Calculated properties

Within hybrid DFT (HSE06), Hf3TaO (space group Pm-3m) (+1.5% uniaxial strain along [110]) (remark: without LO-TO splitting) is found to have a top zone-centre optical mode of 492 cm⁻¹.
W2AgRh (space group Pmm2) was studied in r2SCAN+SOC, where its heat of formation equals 0.36 eV/atom.
MoTa$_{3}$N$_{4}$ (space group P$\bar{6}$m2) was studied in DFT-LDA, where its electronic density of states near the Fermi level (within about 0.2 eV) equals 0.371 states/eV per atom.
Within DFT (r2SCAN), scandium monoxide (ScO) (space group P6$_{3}$/mmc) is found to have a cell length a of 3.097 Å, a lattice constant c of 5.325 Å, a mass density of 4.577 g/cc and an average nearest-neighbor distance of 2.229 Å.
Within PET-MAD-S 1.6 (machine-learned potential), HfTiCN (space group I41md) (remark: without LO-TO splitting) is found to have a top zone-centre optical mode of 644 cm⁻¹.
In the lab, Ni3Mo (Pmmn) shows a volume of 11.90 Å³/atom (diffraction). D022 Ni$_{3}$Mo was studied in hybrid DFT (HSE06), where its mean atomic volume equals 11.4 Å³ per atom.
Within DFT (PBEsol), Ga$_{4}$In$_{3}$NAs$_{6}$ (space group Cm) is found to have a B$_{0}$ of 69 GPa.
Experiment gives ZnSe (cubic, F-43m) a band gap of 2.6 eV. ZnSe (space group P63/mmc) was studied in hybrid DFT (HSE06) (remark: doubtful), where its calculated bandgap energy equals 0.66 eV.
Within hybrid DFT (HSE06), BeCdZn2Se4 (space group R3m) is found to have a calculated lowest direct band-gap energy E$_{dir}$ of 2.121 eV.
ordered Ga$_{0.5}$Al$_{0.5}$P (space group R$\bar{3}$m) (biaxially strained by +1% in the (0001) plane) was studied in DFT (r2SCAN) (remark: without LO-TO splitting), where its top zone-centre optical mode equals 464 cm⁻¹.
Within DFT (r2SCAN), SrInClBr2 (space group P21/m) is found to have a static ε$_{r}$ of 10.5.
Within DFT (r2SCAN), tungsten digermanide (WGe$_{2}$) (space group I4/mmm) (biaxially strained by -1% in the (001) plane) is found to have a lowest zone-centre optic mode frequency (negative when imaginary) of 177.1 cm⁻¹.
HgCd$_{5}$Te$_{6}$ (space group P31m) was studied in hybrid DFT (HSE06), where its calculated bandgap energy equals 1.25 eV.
MgLa2Zn (space group P4/mmm) was studied in hybrid DFT (HSE06), where its mean atomic volume equals 29.3 Å³ per atom.
Within hybrid DFT (HSE06), Li$_{4}$IClBr$_{2}$ (space group I$\bar{4}$) is found to have a calculated lowest direct band-gap energy E$_{dir}$ of 5.699 eV.
Cu$_{2}$LaMg$_{2}$ (space group I4/mmm) (in the unit cell of Mg$_{2}$LaPt$_{2}$) was studied in vdW-DF-cx, where its electronic density of states near the Fermi level (within about 0.2 eV) equals 0.639 states/eV per atom.